When the (10-10) surface of WAl5 [P6322] (12.6 Å film) is calculated with r2SCAN, the electronic DOS in a window of about ±0.2 eV centered on the Fermi energy is 0.312 states/eV per atom.
We ran PBEsol on the (010) surface of Hg2ZnTe3 [Imm2] (13.8 Å film) (remark: doubtful: it includes the strain energy of another functional's geometry) and found that its surface energy σ is 0.19 J/m2.
We ran revPBE on the neutral S_Bi defect in rhombohedral BiTlS2 [R-3m, #166] (28-atom cell, from the pure elements) (remark: doubtful: it includes the strain energy of another functional's geometry) and found that its defect formation energy is 3.16 eV.
As measured, ZrO2 (tetragonal, P42/nmc) has a mean surface energy of 0.9 J/m² (nanostructure, surface enthalpy, nanocrystalline samples, area from XRD crystallite size, oxide melt solution calorimetry). We ran TPSS on a (100)-oriented surface of tetragonal ZrO2 [P4_2/nmc, #137] (7.2 Å film) (remark: doubtful: it includes the strain energy of another functional's geometry) and found that its surface energy σ is 1.02 J/m2.
When bulk CdCl2 (R-3m) is measured, the band gap is 6.4 eV (single crystal, near-normal-incidence reflectance). When an atomically thin sheet of rhombohedral CdCl2 [R-3m, #166] (2 layers) is calculated with PBE+D3(BJ), the calculated E_g is 3.72 eV.
In experiments on CsCl (Pm-3m), the ionisation energy is 7.71 eV (photoelectric threshold). When a (110)-oriented surface of B1 CsCl (12.2 Å film) is calculated with MS2, the ionization potential (IP) is 5.68 eV.
We ran PBEsol on monoclinic TiZrGe2Si2 [C2, #5] and found that its unit cell dimension a is 5.013 Å, its cell length b is 8.579 Å, its lattice constant c is 5.085 Å, its D_calc is 5.941 g cm⁻³, its average nearest-neighbor distance ⟨d_NN⟩ is 2.630 Å and its lattice parameter β (conventional cell) is 119.5 °.
When a sheet of SbBiSeTe2 [R3m] (3 layers) is calculated with PBE+D3(BJ) (remark: doubtful), the electron affinity (EA) is 4.47 eV.